Simulation summary

crystal  symmetry  case  method  atomic volume [Å³/atom]  expt.
GeSi5N8  I-4, no. 82  (110) biaxial strain, ε = -1%  PBEsol  9.7  -
PdNi3Ge4  Pm, no. 6  under 1.5 GPa  PET-OMat-S (machine-learned potential)  14.3  -
K2SnCl6  Fm-3m, no. 225  under uniaxial strain of +1.2% in the [110] direction  PW91  29.9  unstrained K2SnCl6 (Fm-3m): volume 27.45 Å³/atom (diffraction)
Sr2CP2Cl2  C2/m, no. 12  (001) biaxial strain, ε = -3%  PBE  27.0  -
MgInAlO4  Imma  -  PBEsol  11.2  -
hexagonal WSi2  P6222  -2% biaxial strain in the (11-20) plane  PBEsol  12.9  unstrained WSi2 (I4/mmm): volume 13.48 Å³/atom (diffraction)
PbSiP2  R3m, no. 160  -  rev-vdW-DF2  26.3  -
GaScAl2O6  R3, no. 146  (0001) biaxial strain, ε = +1%  PBEsol  9.6  -